PET-OMat-S (machine-learned potential) gives RbNiFeAs2 (space group #119) a modulus of rigidity (Hill average) of 23.61 GPa, a polycrystalline Young's modulus (Hill) of 58.93 GPa, an elastic modulus C11 of 83.93 GPa, an elastic modulus C12 of 25.00 GPa, an elastic modulus C13 of 26.57 GPa and an elastic modulus C33 of 43.54 GPa. SevenNet-l3i5+D3(BJ) (machine-learned potential) gives Ca2AlTaO6 (space group #123) a modulus of rigidity (Hill average) of 101.9 GPa, a polycrystalline Young's modulus (Hill) of 257.6 GPa, an elastic modulus C11 of 396.2 GPa, an elastic modulus C12 of 99.36 GPa, an elastic modulus C13 of 101.5 GPa and an elastic modulus C33 of 263.6 GPa. MACE-MPA-0 (machine-learned potential) gives ZrNb2MoN4 (space group P2/m) a modulus of rigidity (Hill average) of 134.2 GPa and a polycrystalline Young's modulus (Hill) of 354.8 GPa. GGA-PBE gives Ti6GaPb (space group #187) a modulus of rigidity (Hill average) of 20.74 GPa, a polycrystalline Young's modulus (Hill) of 58.63 GPa, an elastic modulus C11 of 136.9 GPa, an elastic modulus C12 of 125.4 GPa, an elastic modulus C13 of 69.45 GPa and an elastic modulus C33 of 212.0 GPa. PET-OMat-S (machine-learned potential) gives Cs4MnNi3F12 (space group #166) a modulus of rigidity (Hill average) of 23.11 GPa, a polycrystalline Young's modulus (Hill) of 59.70 GPa, an elastic modulus C11 of 76.89 GPa, an elastic modulus C12 of 31.57 GPa, an elastic modulus C13 of 29.07 GPa and an elastic modulus C33 of 99.07 GPa. PBE+D3(BJ) gives Janus SnSSe (space group P3m1) a modulus of rigidity (Hill average) of 21.63 GPa, a polycrystalline Young's modulus (Hill) of 53.95 GPa, an elastic modulus C11 of 114.5 GPa, an elastic modulus C12 of 30.95 GPa and an elastic modulus C13 of 15.86 GPa. MACE-MPA-0 (machine-learned potential) gives Mo9PtNiCu (space group #99) a modulus of rigidity (Hill average) of 58.68 GPa, a polycrystalline Young's modulus (Hill) of 163.3 GPa, an elastic modulus C11 of 302.2 GPa, an elastic modulus C12 of 216.8 GPa, an elastic modulus C13 of 232.1 GPa and an elastic modulus C33 of 287.5 GPa. GFN1-xTB (tight binding) predicts that ordered InP0.6As0.4 (space group #44) has a modulus of rigidity (Hill average) of 20.55 GPa, a polycrystalline Young's modulus (Hill) of 55.47 GPa, a ν_H of 0.349, a H_V (empirical estimate) of 3.104 GPa, a speed of sound (longitudinal, polycrystalline) of 4.212 km s⁻¹ and a shear sound speed (polycrystalline) of 2.027 km s⁻¹. GFN1-xTB (tight binding) predicts that ordered Sn0.2Si0.3Ge0.5 (space group #160) has a modulus of rigidity (Hill average) of 30.20 GPa, a polycrystalline Young's modulus (Hill) of 78.95 GPa, an elastic modulus C11 of 112.0 GPa, an elastic modulus C12 of 47.78 GPa, an elastic modulus C13 of 42.15 GPa and an elastic modulus C33 of 126.2 GPa. SevenNet-l3i5+D3(BJ) (machine-learned potential) predicts that ordered Hf0.5Zr0.5O2 (space group #59) has a modulus of rigidity (Hill average) of 57.45 GPa, a polycrystalline Young's modulus (Hill) of 155.6 GPa, a ν_H of 0.354, a speed of sound (longitudinal, polycrystalline) of 5.566 km s⁻¹, a shear sound speed (polycrystalline) of 2.647 km s⁻¹ and a Debye characteristic temperature from elastic data of 395.5 K. GFN1-xTB (tight binding) predicts that ordered Si0.5Ge0.5 (space group #166) has a modulus of rigidity (Hill average) of 38.38 GPa, a polycrystalline Young's modulus (Hill) of 98.66 GPa, an elastic modulus C11 of 133.3 GPa, an elastic modulus C12 of 50.40 GPa, an elastic modulus C13 of 45.46 GPa and an elastic modulus C33 of 139.5 GPa. rigid-ion Morse (force field) gives ordered Sn0.5Si0.5O2 (space group #216) a modulus of rigidity (Hill average) of 23.35 GPa, a polycrystalline Young's modulus (Hill) of 64.88 GPa, an elastic modulus C11 of 113.3 GPa, an elastic modulus C12 of 89.60 GPa and an elastic modulus C44 of 36.68 GPa. Stillinger-Weber (force field) gives wurtzite zinc monosulfide (space group #186) a modulus of rigidity (Hill average) of 22.23 GPa, a polycrystalline Young's modulus (Hill) of 61.01 GPa, an elastic modulus C11 of 111.0 GPa, an elastic modulus C12 of 64.79 GPa, an elastic modulus C13 of 63.17 GPa and an elastic modulus C33 of 111.5 GPa. When it is measured, the shear modulus is 33.3 GPa (single crystal), the Young's modulus is 87.3 GPa (single crystal), the C11 is 124 GPa (wurtzite (2H), single crystal, 298 K), the C12 is 59 GPa (single crystal, ultrasonic), the C13 is 50.9 GPa and the C33 is 140 GPa (single crystal, ultrasonic). PET-OMat-S+D3(BJ) (machine-learned potential) gives Sr2GaVO6 (space group #225) a modulus of rigidity (Hill average) of 99.16 GPa, a polycrystalline Young's modulus (Hill) of 248.2 GPa, an elastic modulus C11 of 280.5 GPa, an elastic modulus C12 of 109.3 GPa, an elastic modulus C44 of 109.4 GPa and a ν_H of 0.251. PET-OMat-S (machine-learned potential) gives KScSTe (space group #160) a modulus of rigidity (Hill average) of 23.39 GPa, a polycrystalline Young's modulus (Hill) of 58.17 GPa, an elastic modulus C11 of 72.39 GPa, an elastic modulus C12 of 21.23 GPa, an elastic modulus C13 of 21.56 GPa and an elastic modulus C33 of 67.03 GPa. MACE-MPA-0 (machine-learned potential) gives CaMg4Sc (space group #216) a modulus of rigidity (Hill average) of 23.25 GPa, a polycrystalline Young's modulus (Hill) of 57.48 GPa, an elastic modulus C11 of 61.70 GPa, an elastic modulus C12 of 23.66 GPa and an elastic modulus C44 of 26.58 GPa. LAK gives zinc-blende aluminum monophosphide a modulus of rigidity (Hill average) of 56.60 GPa, a polycrystalline Young's modulus (Hill) of 140.5 GPa, an elastic modulus C11 of 142.8 GPa, an elastic modulus C12 of 64.32 GPa and an elastic modulus C44 of 72.38 GPa. MACE-MPA-0 (machine-learned potential) gives Nb2IrCo (space group #123) a modulus of rigidity (Hill average) of 68.38 GPa, a polycrystalline Young's modulus (Hill) of 186.3 GPa, an elastic modulus C11 of 340.9 GPa, an elastic modulus C12 of 156.0 GPa, an elastic modulus C13 of 174.1 GPa and an elastic modulus C33 of 335.2 GPa. PET-OMat-S (machine-learned potential) predicts that MgSc4CdAl2 (space group R-3m) has a modulus of rigidity (Hill average) of 37.55 GPa, a polycrystalline Young's modulus (Hill) of 94.96 GPa, an elastic modulus C11 of 144.0 GPa, an elastic modulus C12 of 38.72 GPa, an elastic modulus C13 of 18.92 GPa and an elastic modulus C33 of 163.2 GPa. PET-OMat-S (machine-learned potential) predicts that ordered CdSe0.5Te0.5 (space group #123) (P = 1.5 GPa) has a modulus of rigidity (Hill average) of 26.36 GPa, a polycrystalline Young's modulus (Hill) of 68.69 GPa, an elastic modulus C11 of 91.42 GPa, an elastic modulus C12 of 48.02 GPa, an elastic modulus C13 of 33.46 GPa and an elastic modulus C33 of 110.0 GPa. GFN1-xTB (tight binding) predicts that WSi3C4 (space group #156) (remark: doubtful: the cell is unstable against strain in DFT) has a modulus of rigidity (Hill average) of 82.85 GPa, a polycrystalline Young's modulus (Hill) of 216.6 GPa, an elastic modulus C11 of 294.9 GPa, an elastic modulus C12 of 129.5 GPa, an elastic modulus C13 of 109.8 GPa and an elastic modulus C33 of 410.9 GPa. PET-OMat-S (machine-learned potential) gives CoSi2 (cobalt disilicide) (space group #139) a modulus of rigidity (Hill average) of 45.34 GPa, a polycrystalline Young's modulus (Hill) of 124.8 GPa, a ΔE vs. fluorite phase of 333.4 meV per atom, a ν_H of 0.376, a speed of sound (longitudinal, polycrystalline) of 6.569 km s⁻¹ and a shear sound speed (polycrystalline) of 2.932 km s⁻¹. Measurements on CoSi2 (Fm-3m) find a Young's modulus of 160 GPa. DFT-LDA gives VBr2 (vanadium dibromide) (space group #164) (remark: not the ground state) a modulus of rigidity (Hill average) of 16.01 GPa, a polycrystalline Young's modulus (Hill) of 40.79 GPa, an elastic modulus C11 of 82.18 GPa, an elastic modulus C12 of 24.24 GPa, an elastic modulus C13 of 14.85 GPa and an elastic modulus C33 of 31.39 GPa. MACE-MPA-0 (machine-learned potential) gives HfZr2SiO8 (space group C222) a modulus of rigidity (Hill average) of 50.27 GPa, a polycrystalline Young's modulus (Hill) of 137.8 GPa, a ν_H of 0.370, a speed of sound (longitudinal, polycrystalline) of 6.676 km s⁻¹, a shear sound speed (polycrystalline) of 3.032 km s⁻¹ and a Debye characteristic temperature from elastic data of 431.9 K. PBEsol+D3(BJ) predicts that zinc-blende mercury(II) selenide (space group #216) has a modulus of rigidity (Hill average) of 11.37 GPa, a polycrystalline Young's modulus (Hill) of 32.05 GPa, an elastic modulus C44 of 17.86 GPa, a shear sound speed (polycrystalline) of 1.191 km s⁻¹ and a Debye characteristic temperature from elastic data of 130.9 K. In the lab, HgSe (F-43m) shows a shear modulus of 14.8 GPa (isotropic average of measured elastic constants), a C44 of 22.01 GPa (300 K, 10 MHz ultrasonic pulse-echo) and a Debye temperature of 153 K (sphalerite, 0 K). PET-OMat-S (machine-learned potential) gives Mo3CrN4 (space group #187) (P3m1 atomic arrangement with 6% mixed pairs) a modulus of rigidity (Hill average) of 198.1 GPa, a polycrystalline Young's modulus (Hill) of 488.7 GPa, an ω_max(Γ) of the simulation cell of 573.1 1/cm, an energy difference ΔE with respect to the P-3m1 ordered configuration of -0.420 meV per atom, a ν_H of 0.234 and a speed of sound (longitudinal, polycrystalline) of 8.183 km s⁻¹. PET-OMat-S (machine-learned potential) gives CoPtNiAl (space group Pmmm) a modulus of rigidity (Hill average) of 74.05 GPa, a polycrystalline Young's modulus (Hill) of 195.3 GPa, a ν_H of 0.319, a speed of sound (longitudinal, polycrystalline) of 4.997 km s⁻¹, a shear sound speed (polycrystalline) of 2.577 km s⁻¹ and a Debye characteristic temperature from elastic data of 368.7 K. PET-OMAD-S (machine-learned potential) gives cubic platinum dibismuthide a modulus of rigidity (Hill average) of 27.36 GPa, a polycrystalline Young's modulus (Hill) of 74.36 GPa, an elastic modulus C11 of 125.4 GPa, an elastic modulus C12 of 69.11 GPa, an elastic modulus C44 of 26.84 GPa and a ν_H of 0.359. MACE-MPA-0+D3(BJ) (machine-learned potential) predicts that TaNb3Sb4 (space group Cm) has a modulus of rigidity (Hill average) of 73.57 GPa, a polycrystalline Young's modulus (Hill) of 192.6 GPa, an ω_max(Γ) of the simulation cell of 252.5 1/cm and an energy difference ΔE with respect to the Pmm2 ordered configuration of 3.777 meV per atom. MACE-MPA-0 (machine-learned potential) gives MgCo6Sn6 (space group #191) a modulus of rigidity (Hill average) of 46.37 GPa, a polycrystalline Young's modulus (Hill) of 123.1 GPa, an elastic modulus C11 of 187.8 GPa, an elastic modulus C12 of 82.92 GPa, an elastic modulus C13 of 67.83 GPa and an elastic modulus C33 of 266.1 GPa. MACE-MPA-0 (machine-learned potential) gives Li2BiNbO6 (space group #148) a modulus of rigidity (Hill average) of 68.13 GPa, a polycrystalline Young's modulus (Hill) of 171.6 GPa, an elastic modulus C11 of 208.9 GPa, an elastic modulus C12 of 65.17 GPa, an elastic modulus C13 of 82.08 GPa and an elastic modulus C33 of 192.0 GPa. SevenNet-l3i5 (machine-learned potential) predicts that RbKCa2F6 (space group #225) has a modulus of rigidity (Hill average) of 26.46 GPa, a polycrystalline Young's modulus (Hill) of 66.60 GPa, an elastic modulus C11 of 100.6 GPa, an elastic modulus C12 of 18.67 GPa, an elastic modulus C44 of 19.61 GPa and a ν_H of 0.259.